Simulation summary

Crystal, Symmetry, Case, observed, Functional, Result
WC-type WN, -, +1.5% uniaxial strain along [11-20], "WN (hexagonal, WC type (Bh), P-6m2): a = 2.893, c = 2.826 Å (possibly oxygen-containing); unstrained WN (hexagonal, P-6m2): density 15940 kg/m³, or 15.94 g/cm³", DFT (PBE), cell length a 2.874 Å; lattice constant c 2.888 Å; mass density 15.77 g/cm^3; average nearest-neighbor distance 2.197 Å; shortest W nearest-neighbour distance 2.197 Å; distance from tungsten to the furthest atom in its first coordination sphere 2.209 Å
Al3GaN4, #221, at 3 GPa, -, DFT (PBEsol), cell length a 4.079 Å; mass density 5.056 g/cm^3; average nearest-neighbor distance 2.040 Å; shortest N nearest-neighbour distance 2.040 Å; distance from nitrogen to the furthest atom in its first coordination sphere 2.040 Å; (V − V0)/V0 -1.139 %
rhombohedral LaGaO3, -, started as R-3c, "a = 5.579, c = 13.54 Å (high-temperature, LaAlO3 type, high-temperature phase, hexagonal axes); LaGaO3 (perovskite, Pnma): density 7.208 g/cm³ (from unit-cell volume)", DFT (PBE), cell length a 5.591 Å; lattice constant c 13.45 Å; mass density 7.024 g/cm^3; average nearest-neighbor distance 2.084 Å; shortest distance between gallium and a neighbouring atom 2.002 Å
PtAu, #187, -, -, DFT (PBEsol), cell length a 2.783 Å; lattice constant c 4.766 Å; mass density 20.36 g/cm^3; average nearest-neighbor distance 2.783 Å; shortest Au nearest-neighbour distance 2.783 Å; distance from gold to the furthest atom in its first coordination sphere 2.874 Å
LiYV3O8, #156, -, -, PBE+U, cell length a 5.894 Å; lattice constant c 4.974 Å
SnSiGe2, #156, +0.8% biaxial strain in the (0001) plane, -, DFT (PBE), cell length a 4.214 Å; lattice constant c 20.42 Å; mass density 4.632 g/cm^3; average nearest-neighbor distance 2.512 Å; shortest Sn nearest-neighbour distance 2.621 Å; distance from tin to the furthest atom in its first coordination sphere 2.689 Å
Zn4S2SeTe, #156, +3% uniaxial strain along [0001], -, DFT (PBEsol), cell length a 3.928 Å; lattice constant c 13.39 Å; mass density 4.940 g/cm^3; average nearest-neighbor distance 2.408 Å; shortest Zn nearest-neighbour distance 2.354 Å; distance from zinc to the furthest atom in its first coordination sphere 2.661 Å
NbP, #109, -2% biaxial strain in the (001) plane, "unstrained NbP (β, I41md): density 6.54 g/cm³ (X-ray); unstrained NbP (β, NbAs type, I41md): a = 3.334, c = 11.378 Å", DFT (PBEsol), cell length a 3.253 Å; lattice constant c 11.53 Å; mass density 6.747 g/cm^3; average nearest-neighbor distance 2.497 Å; shortest P nearest-neighbour distance 2.497 Å; distance from phosphorus to the furthest atom in its first coordination sphere 2.508 Å
TaMo5, #10, +3% uniaxial strain along [010], -, DFT (LDA), cell length a 2.684 Å; lattice constant b 4.548 Å; lattice constant c 7.611 Å; mass density 11.81 g/cm^3; average nearest-neighbor distance 2.654 Å; shortest Mo nearest-neighbour distance 2.624 Å
CuSb2GaTe5, P3m1, +2.4% biaxial strain in the (0001) plane, -, PBE+D3(BJ), cell length a 4.228 Å; lattice constant c 15.88 Å; mass density 6.853 g/cm^3; average nearest-neighbor distance 2.911 Å; shortest Te nearest-neighbour distance 2.770 Å; distance from tellurium to the furthest atom in its first coordination sphere 3.136 Å
Ti3CN2, #71, -, -, DFT (PBE), cell length a 3.023 Å; lattice constant b 4.269 Å; lattice constant c 9.092 Å; mass density 5.197 g/cm^3; average nearest-neighbor distance 2.129 Å; shortest Ti nearest-neighbour distance 2.124 Å
AlVO4, P-421m, at 16 GPa, -, DFT (PBEsol), cell length a 4.462 Å; lattice constant c 5.322 Å; mass density 4.447 g/cm^3; average nearest-neighbor distance 1.777 Å; shortest Al nearest-neighbour distance 1.774 Å; distance from aluminum to the furthest atom in its first coordination sphere 1.774 Å
Al2Ge4O11, #2, -0.5% uniaxial strain along [010], -, r²SCAN+D3(BJ), cell length a 5.282 Å; lattice constant b 5.273 Å; lattice constant c 9.453 Å; mass density 3.789 g/cm^3; average nearest-neighbor distance 1.736 Å; shortest O nearest-neighbour distance 1.685 Å
Re3MoO12, P4/mmm, -, -, DFT (PBEsol), cell length a 5.334 Å
In8P3As5, #6, -1% biaxial strain in the (001) plane, -, DFT (r2SCAN), cell length a 7.310 Å; lattice constant b 4.223 Å; lattice constant c 14.22 Å; mass density 5.321 g/cm^3; average nearest-neighbor distance 2.579 Å; shortest As nearest-neighbour distance 2.606 Å
Au2ZnSiS4, I-42m, at 4 GPa, -, DFT (r2SCAN), cell length a 5.188 Å; lattice constant c 11.61 Å; mass density 6.543 g/cm^3; average nearest-neighbor distance 2.237 Å; shortest Zn nearest-neighbour distance 2.317 Å; distance from zinc to the furthest atom in its first coordination sphere 2.317 Å
Pb4Nb2O9, #164, at 4 GPa, -, DFT (r2SCAN), cell length a 5.757 Å; lattice constant c 7.990 Å; mass density 8.390 g/cm^3; average nearest-neighbor distance 2.105 Å; shortest Nb nearest-neighbour distance 1.850 Å; distance from niobium to the furthest atom in its first coordination sphere 1.850 Å
NaPb2ReO6, #225, -, -, DFT (PBEsol), cell length a 8.120 Å; mass density 8.927 g/cm^3; average nearest-neighbor distance 2.110 Å
Na5CoSO2, #123, -, "a = 4.598, c = 8.056 Å (diffraction)", DFT (PBE), cell length a 4.630 Å; lattice constant c 8.030 Å; mass density 2.296 g/cm^3; average nearest-neighbor distance 2.211 Å
LaB6, #221, -, "a = 4.157 Å (diffraction), density 4.73 g/cm³", DFT (PBEsol), cell length a 4.131 Å; mass density 4.798 g/cm^3; average nearest-neighbor distance 1.848 Å
PtPdNi2Ge4, #6, -, -, DFT (PBEsol), cell length a 5.479 Å; lattice constant b 3.554 Å; lattice constant c 6.000 Å; mass density 10.08 g/cm^3; average nearest-neighbor distance 2.388 Å; lattice angle β of the conventional cell 90.21 °
TiNiSi2, #123, +2.4% uniaxial strain along [001], -, DFT (PBEsol), cell length a 3.750 Å; lattice constant c 3.585 Å; mass density 5.359 g/cm^3; average nearest-neighbor distance 2.594 Å; shortest Ni nearest-neighbour distance 2.594 Å; distance from nickel to the furthest atom in its first coordination sphere 2.652 Å
WC-type TaN, -, +1.5% biaxial strain in the (0001) plane, "unstrained TaN (WC type, P-6m2): a = 2.936, c = 2.886 Å; unstrained TaN (ε, hexagonal, P-62m): density 13800 kg/m³", DFT (PBEsol), cell length a 2.970 Å; lattice constant c 2.858 Å; mass density 14.83 g/cm^3; average nearest-neighbor distance 2.232 Å; shortest N nearest-neighbour distance 2.232 Å; distance from nitrogen to the furthest atom in its first coordination sphere 2.232 Å
AuAsP2O7, #5, -, -, DFT (PBEsol), cell length a 6.716 Å; lattice constant b 9.614 Å; lattice constant c 4.499 Å; mass density 5.225 g/cm^3; average nearest-neighbor distance 1.650 Å; lattice angle β of the conventional cell 102.7 °